Crystal	Symmetry	Case	Functional	Bulk elastic modulus [GPa]	experiment
Sc2RuCu	Fm-3m	-	PET-OMAD-S (machine-learned potential)	119	-
NbMoGa6	P4/mmm	-	GGA-PBEsol	141	-
Zr4PtIn2Ga	I4mm	-	GGA-PBEsol	117	-
Cr₂Fe	#63	-	MEAM (force field)	192	-
Fe₂Ni	#71	-	GGA-PBEsol	202	Fe2Ni (alloy, Fm-3m): bulk modulus 101.6 GPa (298 K, adiabatic)
AlSe₂	#2	at the lattice parameters of AlS₂	r2SCAN+D3(BJ)	50	-
BeCaO₂	#122	-	PET-OMat-S (machine-learned potential)	117	-
Ba₂ScAgO₄	#123	-	r²SCAN	91	-
NiCu₂Sn₄	#12	-	r²SCAN	90	-
Ni₇AuSn₈	#164	-	r²SCAN	121	-
C26H8I2F14N2O4	P-1	-	r2SCAN+D3(BJ)	11	-
MgAl₂TiO₆	#164	-	rigid-ion Morse (force field)	143	-
SrPbO₃	#74	-	MACE-MPA-0 (machine-learned potential)	107	-
ordered Sr₀.₈Ca₀.₂O	#87	-	rigid-ion Morse (force field)	82	-
SrMnSeO6	P312	-	GGA-PBEsol	116	-
La2In2Ge2O	I4/mmm	on the lattice of La2Y2Ge2O	GGA-PBEsol	58	-
BaFe2SnO6	P4/mmm	-	MACE-MPA-0 (machine-learned potential)	150	-
Hf6CoSe2	P-62m	-	MACE-MPA-0 (machine-learned potential)	139	-
Ga4AlP5	I-4m2	-	GFN1-xTB (tight binding)	69	-
BeSnPSb	#9	at the lattice parameters of BeSnPAs	PET-OMAD-S (machine-learned potential)	97	-
MnMoP₂	#194	-	PET-OMat-S (machine-learned potential)	167	-
NbCrMo₄	#65	-	SevenNet-0 (machine-learned potential)	210	-
ordered Mg₀.₅Hg₀.₅Te	#31	-	PET-OMAD-S (machine-learned potential)	37	-
Sr₃Cd₂SnGe	#12	-	PET-OMat-S (machine-learned potential)	30	-
Mg₂CoCuO₆	#146	-	PET-OMat-S (machine-learned potential)	151	-
Ti₆Sc₂N	#164	-	HSE	110	-
Mg₅Ag₆Ga	#71	-	r²SCAN	74	-
TaHf₂Cr₄Mo	#47	-	GGA-PBEsol	194	-
CoFe₄Ni₃	#5	-	PET-OMat-S (machine-learned potential)	157	-
Hf₅Mn₄Ru	#123	-	GGA-PBEsol	175	-
In₂BiP	#115	-	r²SCAN	48	-
K₂PdF₃Cl	#38	-	WC	22	-